Computed values

Compound, Symmetry, System, Theory, Remark, Result, experimental value
ordered Ge0.25Si0.75O2, #5, -, MACE-MPA-0 (machine-learned potential), -, V/N 15.7 Å^3/atom, -
MnFe5Sn2Ge2, Cm, -, MACE-MPA-0 (machine-learned potential), -, lowest zone-center optical phonon frequency (negative if imaginary) 75.91 cm^-1, -
stannous oxide (SnO), #31, -, HSE06@PBE, -, theoretical smallest valence-to-conduction band gap at the same k-point 2.550 eV, SnO (P4/nmm): smallest direct gap 2.5 eV
TaNb5 intermetallic, #10, at the lattice parameters of TaW5, DFT-LDA, -, avg. NN distance rNN 2.724 Å; average of the 8 shortest interatomic distances from the Nb site 2.734 Å, -
Ru2P, Fm-3m, -, DFT-LDA, -, ΔEf -0.32 eV per atom, -
ordered In0.5Ga0.25Al0.25N, #156, -0.8% equibiaxial strain in (0001), GGA-PBEsol, -, out-of-plane strain ε⊥ for the (0001) orientation 0.479 %, -
Fe2Co2MnNi, P4/mmm, on the lattice of Fe2Co2PtNi, AM05, -, magnetic moment 2.20 μB per atom, -
rutile germania, -, at 3 GPa, GGA-PBEsol, without LO-TO splitting, maximum zone-center phonon frequency (no LO-TO splitting) 834 cm^-1, "GeO2 (rutile, P42/mnm) at ambient pressure: highest zone-centre phonon 870 cm⁻¹ (single crystal, B2g, Raman)"
ordered Sc0.75In0.25N, #221, at 15 GPa, DFT-LDA, -, V/N 10.6 Å^3/atom, -
CuPt-ordered In0.5Ga0.5P, -, +1.5% [0001] uniaxial strain, HSE06@PBE, -, theoretical smallest valence-to-conduction band gap at the same k-point 1.391 eV, "unstrained In0.5Ga0.5P (CuPt-ordered, R3m): band gap 1.85 eV (298 K, ordered alloy, smallest gap observed)"
zirconium tin sulfide (ZrSn3S8), -, "nanosheet, uniaxially strained in-plane by +1.5%, normal to a shortest lattice vector", r²SCAN, -, ionization potential 6.93 eV, -
ordered Hf0.5Ti0.5S2, -, "nanosheet, at the lattice parameters of HfTiSe4", r²SCAN, -, electron affinity 5.72 eV, -
titanium cobalt arsenide (TiCo2As12), #15, -, GGA-PBE, -, largest atomic spin magnetic moment 0.000 Bohr magnetons, -
LaMnBiO, P4/nmm, at 4 GPa, GGA-PBEsol, doubtful: the gap is so narrow that the bands may be inverted, hole effective mass mh* harmonically averaged over directions 0.438 m₀, -
aluminum gallium phosphide (Al5GaP6), #157, at the lattice parameters of Al5GaAs6, PBE0@PBE, -, theoretical smallest valence-to-conduction band gap at the same k-point 3.095 eV, -
zinc-blende aluminium phosphide, -, -1.6% [110] uniaxial strain, r²SCAN, -, "E_strained − E_unstrained 2.295 meV/atom; uniaxial stress (+ tensile, − compressive) -2.252 GPa", -
tungsten niobium sulfide (WNb3S8), #187, "(0001) plane strained biaxially by +2%, remaining dimensions unchanged", LDA (VWN), doubtful, electronic DOS in a window of about ±0.4 eV centered on the Fermi energy 0.529 states/eV per atom, -
LaGa2, P6/mmm, -1.5% biaxial strain in the (0001) plane, GGA-PBEsol, -, cell length a 4.231 Å; lattice constant c 4.417 Å; theoretical density 6.749 g cm⁻³; avg. NN distance rNN 2.726 Å; minimum first-shell distance around La 3.293 Å; longest La–neighbour distance in the first coordination sphere 3.293 Å, "unstrained LaGa2 (P6/mmm): a = 4.309, c = 4.425 Å (293 K, diffraction)"
lead scandium zirconium oxide (PbSc2ZrO6), #14, -, GGA-PBEsol, -, V/N 13.6 Å^3/atom, -
Li2IrIn intermetallic, #216, -, GGA-PBEsol, -, ΔEf -0.24 eV per atom, -
ordered InSe0.75S0.25, -, "nanosheet, in-plane strain: +4%, biaxial", GGA-PBE, doubtful, hole effective mass mh* harmonically averaged over directions 2.163 m₀; E_strained − E_unstrained 20.71 meV/atom, -
ordered Sc0.5Ga0.5N, #166, -, PET-OMat-S+D3(BJ) (machine-learned potential), -, V/N 10.4 Å^3/atom, -
tetragonal PbTiO3, P4mm, -, GGA-PBEsol, without LO-TO splitting, maximum zone-center phonon frequency (no LO-TO splitting) 653 cm^-1, "highest zone-centre phonon 794 cm⁻¹ (tetragonal, single crystal, A1(LO3) mode, Raman)"
rock-salt hafnium mononitride, #225, -, PET-OMat-S (machine-learned potential), -, bulk modulus B 255 GPa, "bulk modulus 306 GPa (rock salt, from single-crystal elastic constants)"